Simulation summary

Task: estimate the DFT (PBE) result for ordered In$_{0.4}$Ga$_{0.4}$Al$_{0.2}$Sb (space group Imm2, orthorhombic) (-1.5% biaxial strain in the (001) plane).
Answer: lattice constant a 4.455 Å, unit-cell parameter b 22.22 Å, cell parameter along the c axis 6.465 Å, ρ 5.213 g/cm³, average nearest-neighbor distance 2.715 Å and smallest first-neighbour distance of aluminum 2.687 Å

Q: What does DFT (PBE) give for Cd$_7$S$_6$Se (space group R3m, rhombohedral) (-0.5% biaxial strain in the (0001) plane)?
A: The lattice constant a is 4.199 Å, the cell parameter along the c axis is 72.73 Å, the ρ is 4.746 g/cm³, the average nearest-neighbor distance is 2.572 Å, the smallest first-neighbour distance of cadmium is 2.560 Å and the maximum distance from Cd to its first-shell neighbors is 2.676 Å.

Task: estimate the PBE+U result for CrCuF$_{12}$Na$_6$ (space group R-3, rhombohedral).
Answer: lattice constant a 9.315 Å and cell parameter along the c axis 11.12 Å

Q: What does DFT (PBE) give for Cu3NdNi6Zn2 (space group P63/mmc, no. 194)?
A: The lattice constant a is 4.925 Å and the cell parameter along the c axis is 15.42 Å.

Task: estimate the DFT (PBEsol) result for CGeSn$_2$ (space group R3m, rhombohedral) (+1% uniaxial strain along [1-100]).
Answer: lattice constant a 3.924 Å, cell parameter along the c axis 19.81 Å, ρ 6.114 g/cm³, average nearest-neighbor distance 2.316 Å, smallest first-neighbour distance of tin 2.196 Å and maximum distance from Sn to its first-shell neighbors 2.347 Å

Task: estimate the DFT (PBEsol) result for CoNiSi$_4$ (space group P4/mmm, tetragonal) (-4.5% biaxial strain in the (001) plane).
Answer: lattice constant a 3.604 Å, cell parameter along the c axis 5.646 Å, ρ 5.206 g/cm³, average nearest-neighbor distance 2.277 Å, smallest first-neighbour distance of cobalt 2.271 Å and maximum distance from Co to its first-shell neighbors 2.271 Å

Task: estimate the r2SCAN meta-GGA result for Re3B (space group Cmcm).
Answer: lattice constant a 2.898 Å, unit-cell parameter b 9.353 Å, cell parameter along the c axis 7.289 Å, ρ 19.15 g/cm³, average nearest-neighbor distance 2.228 Å and smallest first-neighbour distance of rhenium 2.213 Å
Experiment gives it a = 2.89, b = 9.313, c = 7.258 Å (diffraction, on the paper's own axes) and a density of 19.355 g/cm³ (X-ray).

Q: What does r2SCAN meta-GGA give for Cu2PdSn (space group P21/m) (-0.5% biaxial strain in the (001) plane)?
A: The lattice constant a is 4.775 Å, the unit-cell parameter b is 4.428 Å, the cell parameter along the c axis is 5.569 Å, the ρ is 9.936 g/cm³, the average nearest-neighbor distance is 2.620 Å and the smallest first-neighbour distance of palladium is 2.704 Å.

Q: What does DFT (PBEsol) give for AuBiO$_6$Zr$_2$ (space group P4/mmm, tetragonal)?
A: The lattice constant a is 4.029 Å, the cell parameter along the c axis is 8.368 Å, the ρ is 8.368 g/cm³, the average nearest-neighbor distance is 2.198 Å, the smallest first-neighbour distance of zirconium is 2.047 Å and the maximum distance from Zr to its first-shell neighbors is 2.105 Å.

Task: estimate the DFT (PBE) result for C$_2$HfSi (space group P3m1, trigonal) (-1% biaxial strain in the (11-20) plane).
Answer: lattice constant a 3.314 Å, cell parameter along the c axis 10.93 Å, ρ 7.307 g/cm³, average nearest-neighbor distance 1.971 Å, smallest first-neighbour distance of carbon 1.847 Å and maximum distance from C to its first-shell neighbors 2.218 Å

Q: What does rev-vdW-DF2 give for Al2B3N4P (space group Cm) (at 1.5 GPa)?
A: The lattice constant a is 22.15 Å, the unit-cell parameter b is 2.883 Å, the cell parameter along the c axis is 3.412 Å, the ρ is 2.647 g/cm³, the average nearest-neighbor distance is 1.541 Å and the smallest first-neighbour distance of boron is 1.391 Å.

Task: estimate the DFT (PBE) result for C$_3$Lu$_2$Mn$_{17}$ (space group R-3m, rhombohedral).
Answer: lattice constant a 8.494 Å and cell parameter along the c axis 12.49 Å